cubic AuK3O [Pm-3m]; MACE-MPA-0 (machine-learned potential); average volume per atom: 29.3 Å^3/atom [experimental value: volume 28.78 Å³/atom (diffraction)]
RuGe2 [I4/mmm]; MACE-MPA-0 (machine-learned potential) (remark: doubtful: the cell is unstable against strain in DFT); elastic stiffness constant C11: 71.56 GPa; elastic stiffness constant C12: 124.2 GPa; elastic stiffness constant C13: 68.31 GPa; elastic stiffness constant C33: 145.9 GPa; elastic stiffness constant C44: 52.73 GPa
AlB2-type YB2 [P6/mmm], -1.2% biaxial strain in the (0001) plane; r2SCAN; electron-phonon resistivity at 300 K: 13.7 μΩ-cm [experimental value: unstrained YB2 (P6/mmm): resistivity 39 μΩ cm (298 K)]
hexagonal Nb2CAs [P63/mmc], constrained to the Nb2CSn lattice; PBEsol; average nearest-neighbor distance: 2.399 angstrom; average distance from the As site to its 12 nearest neighbors: 3.062 angstrom